Computed values

Compound  Symmetry  System  Method  Remark  Result  lab value
Ti4MnIr  P4/mmm  Ag substituting for Ir, 1 in 4  PBEsol+DMFT  -  largest persistent d-electron local moment in the paramagnet 0.742 μB; maximum short-time (τ = 0) d-shell moment 2.055 μB  -
orthorhombic Ta$_{3}$Pd  Cmmm  (100) facet, 6.9 Å film  mBEEF  -  electronic DOS in a window of about ±0.2 eV centered on the Fermi energy 1.219 states/eV per atom  -
α-silver aluminum oxide  -  Ru on the Ag site (Ru$_{Ag}$), 1 in 7  MS0  -  total spin magnetic moment of the cell 3 μB  -
tetragonal Nb$_{2}$Rh$_{3}$Zn  P4/mmm  (110) facet, 4.1 Å film  HSE06  -  workfunction 4.3 eV  -
tetragonal zinc silicate (Zn$_{2}$SiO$_{4}$)  I$\bar{4}$2d  Mo on the Zn site (Mo$_{Zn}$), 1 in 16  r2SCAN+rVV10  -  total spin magnetic moment of the cell 4 μB; maximum local spin moment 2.343 μB  -
monoclinic GaAl$_{6}$NP$_{6}$  Cm  Mg on the Al site (Mg$_{Al}$) (site 2 of 6), 1 in 18  HSE06  -  calculated largest E$_{g}$ near the Fermi energy 1.355 eV; calculated HOMO-LUMO energy gap ΔE$_{HL}$ 0.000 eV  -
tetragonal Fe$_{4}$Pt$_{4}$Ni  I4/mmm  -  BEEF-vdW  -  net magnetic moment μ 1.5 μB/atom  -
rhombohedral LaNiAl$_{4}$Ge$_{2}$  R$\bar{3}$m  neutral La monovacancy (V$_{La}$), 32-atom cell  AM05  -  electronic DOS in a window of about ±0.4 eV centered on the Fermi energy 0.345 states/eV per atom  -
Sn3GeSe4  Pm  Te substituting for Se (site 1 of 4), 1 in 16  HSE06  doubtful: it includes the strain energy of another functional's geometry  substitution energy E$_{sub}$ 0.3 eV  -
tetragonal ScAg$_{5}$  P4/mmm  Cu on the Ag site (Cu$_{Ag}$) (next to 10 Ag), 1 in 20  r²SCAN  -  electronic DOS in a window of about ±0.4 eV centered on the Fermi energy 0.412 states/eV per atom  -
LiNbO3-type zinc metatitanate  -  -  PET-MAD-S 1.6 (machine-learned potential)  -  elastic stiffness constant C$_{44}$ 66.94 GPa; polycrystalline Poisson's ratio ν (Hill average) 0.319; polycrystalline longitudinal elastic wave velocity v$_{l}$ 7.399 km s⁻¹; transverse sound velocity v$_{t}$ of the polycrystalline aggregate 3.811 km s⁻¹; Debye temperature (elastic) 584.8 K  -
Y3Sc7  -  (100) film, about 8 Å thick ({110} on the underlying cubic axes), with Ti for the outermost Sc  HSE06  -  electronic DOS in a window of about ±0.2 eV centered on the Fermi energy 0.720 states/eV per atom; spin polarization P close to the Fermi level -10.89 %; maximum local spin moment 1.886 μB  -
cubic Mg$_{3}$Ga  Pm$\bar{3}$m  (111) facet, 10.0 Å film  r²SCAN  -  workfunction 3.9 eV  -
NbCrN  P4/nmm  Ta substituting for Nb, 1 in 8  r2SCAN-L  -  electronic DOS in a window of about ±0.4 eV centered on the Fermi energy 0.395 states/eV per atom  -
rhombohedral SnGe$_{3}$Se$_{3}$Te  R3m  (11$\bar{2}$0) facet, 8.1 Å film  HSE06  -  ionization energy 5.2 eV  -
cubic MoRh$_{7}$  Fm$\bar{3}$m  neutral Rh-on-Mo antisite defect (Rh$_{Mo}$), 32-atom cell  r²SCAN  -  mean outward NN displacement Δr around the defect 0.021 Å; largest atomic shift in the host crystal 0.021 Å  -
tetragonal YCuBC  P4/nmm  Mn on the Cu site (Mn$_{Cu}$), 1 in 8  LDA  doubtful: it includes the strain energy of another functional's geometry  substitution energy E$_{sub}$ 0.0 eV  -
HfAl  -  (110) film, about 12 Å thick, with Ti for the outermost Hf  PBEsol  -  workfunction 3.6 eV  -
Ta2NbRu  Fm-3m  (110) surface, 11.3 Å film  r2SCAN-L  -  workfunction 4.4 eV  -
tetragonal TiAuAl  I4mm  (110) facet, 4.1 Å film  PBEsol+DMFT  -  largest persistent d-electron local moment in the paramagnet 0.696 μB; maximum short-time (τ = 0) d-shell moment 1.762 μB; quasi-particle mass in units of the bare band mass 1.685  -
Ga2Te5  I4/m  -  evGW0@r2SCAN  -  calculated largest E$_{g}$ near the Fermi energy 1.685 eV; calculated HOMO-LUMO energy gap ΔE$_{HL}$ 1.685 eV  Ga2Te5 (I4/m): smallest direct gap = 1.36 eV (film, optical absorption corrected for scattering)
orthorhombic TaTiCo$_{6}$  Cmmm  -  PBEsol  -  electronic DOS in a window of about ±0.4 eV centered on the Fermi energy 1.265 states/eV per atom; spin polarization P close to the Fermi level -36.50 %; maximum local spin moment 1.037 μB; energy of mixing ΔE$_{mix}$ (reference states: TiCo$_{3}$ and TaCo$_{3}$, both in space group I4/mmm) 2.781 meV atom⁻¹  -
monoclinic Rb$_{4}$Hg$_{2}$O  C2/m  (010) facet, 6.3 Å film  LDA  -  workfunction 2.4 eV  -
monoclinic AgFeZr$_{2}$F$_{11}$  C2/m  Sc on the Zr site (Sc$_{Zr}$), 1 in 4  PBEsol  doubtful  calculated largest E$_{g}$ near the Fermi energy 0.941 eV  -